DFT results

We ran SCAN on MoO2 (Fm-3m) and found that its maximum site-projected spin moment is 1.813 μB.

We ran DFT-PBEsol on FePd (Pm-3m) (remark: not the ground state) and found that its maximum site-projected spin moment is 3.037 μB. When FePd (CuAuI type, P4/mmm) is measured, the ordered moment is 2.85 μB (for Fe).

When Ba2MnCrO6 (P4/mmm) is calculated with DFT-HSE06 (remark: not the ground state), the maximum site-projected spin moment is 2.853 μB.

We ran DFT-PBE on Ga3MnSc4 (I4/mcm) and found that its maximum site-projected spin moment is 3.230 μB.

When FeLiO2 (R3m) is calculated with r²SCAN+rVV10 (remark: not the ground state), the maximum site-projected spin moment is 4.092 μB. When FeLiO2 (tetragonal, I41/amd) is measured, the ordered moment is 4.5 μB (for Fe, 77 K).

We ran DFT-r2SCAN on double perovskite FeCrLa2O6 (R-3) and found that its maximum site-projected spin moment is 4.015 μB.

When RhMnLiO4 (Imma) (-2% uniaxial strain along [100]) is calculated with DFT-r2SCAN, the maximum site-projected spin moment is 2.870 μB.

When Ni3VCa2O8 (P2/c) is calculated with PBE+U, the maximum site-projected spin moment is 1.740 μB.

When CoSbO3 (P4mm) is calculated with DFT (LDA), the maximum site-projected spin moment is 2.621 μB.

We ran DFT-PBEsol on TiTaO4 (P-421m) and found that its maximum site-projected spin moment is 0.563 μB.

When CoCu (C2/m) (+1.6% uniaxial strain along [100], other dimensions held) is calculated with DFT-PBE, the maximum site-projected spin moment is 1.614 μB, the total energy per atom referenced to zero strain is 2.370 meV atom⁻¹ and the uniaxial stress (tension positive) is 4.064 GPa.

We ran DFT-r2SCAN on VHfO4 (P21) (+3% biaxial strain in the (010) plane) and found that its maximum site-projected spin moment is 1.024 μB.

When V2HF (P-4m2) is calculated with DFT-PBE (remark: doubtful), the maximum site-projected spin moment is 0.661 μB.

When NiCrAs6P2 (P-31c) is calculated with DFT-PBE, the maximum site-projected spin moment is 0.000 μB.

When Sb2RuFeO6 (C2/m) (at 20 GPa) is calculated with HSE03 (remark: doubtful), the maximum site-projected spin moment is 1.353 μB.

When ZrCrN2Cl (F222) (on the lattice of VZrN2Cl) is calculated with vdW-DF-C09, the maximum site-projected spin moment is 2.713 μB.

We ran DFT-PBEsol on a sheet of VFeCl6 and found that its maximum site-projected spin moment is 3.632 μB.

When Ti2NiCoO6 (R3) is calculated with DFT-r2SCAN, the maximum site-projected spin moment is 2.660 μB.

When D023 Pd3Mn (spins alternating (110) planes) is calculated with DFT-PBE, the maximum site-projected spin moment is 3.926 μB and the total energy relative to the ferromagnetically initialized calculation is -17.24 meV per Mn atom. Experiment gives Pd3Mn (tetragonal, I4/mmm) an ordered moment of 4.1 μB (for Mn, 77 K).

When CrSBr (Pmmn) (+0.8% uniaxial strain along [001]) is calculated with LDA (VWN), the maximum site-projected spin moment is 2.777 μB. When CrSBr (Pmmn) is measured, the ordered moment is 3.09 μB (for Cr, at 1.8 K, by neutron diffraction, on a powder).

We ran PBE+U on V2YGdO8 (I-4m2) and found that its maximum site-projected spin moment is 6.840 μB.

We ran DFT-PBEsol on a nanosheet of CrTa3Se8 (remark: doubtful) and found that its maximum site-projected spin moment is 2.223 μB.

We ran DFT-PBE on CoSrSeO2 (P4/mmm) (on the lattice of SrCoSO2) and found that its maximum site-projected spin moment is 1.841 μB.

We ran PBE+U on NiRe3La5O16 (P-1) and found that its maximum site-projected spin moment is 1.770 μB.

When Rh9EuGe4 (I4/mcm) is calculated with PBE+U, the maximum site-projected spin moment is 6.710 μB.

When Rb3MnF5 (P4/mbm) is calculated with PBE+U, the maximum site-projected spin moment is 4.610 μB.

We ran DFT-r2SCAN on Ga2Fe2BaO7 (C2/c) and found that its maximum site-projected spin moment is 3.950 μB.

When Fe2KRb2F7 (I4/mmm) is calculated with PBE+U, the maximum site-projected spin moment is 3.770 μB.

When MnNi2O3 (Immm) is calculated with PBE+U, the maximum site-projected spin moment is 4.560 μB.

When MnTiO2Br2 (Pmm2) (-1% uniaxial strain along [100]) is calculated with rev-vdW-DF2, the maximum site-projected spin moment is 4.298 μB, the total energy per atom referenced to zero strain is 0.767 meV atom⁻¹ and the uniaxial stress (tension positive) is -1.246 GPa.

We ran DFT-PBE on ScMn2BiO6 (R3) (-2.4% biaxial strain in the (0001) plane) and found that its maximum site-projected spin moment is 4.006 μB, its total energy per atom referenced to zero strain is 12.72 meV atom⁻¹ and its mean in-plane stress σ_∥ (positive = tensile) is -7.062 GPa.

When In2Ni9La (P4/mbm) is calculated with DFT-PBE, the maximum site-projected spin moment is 0.230 μB.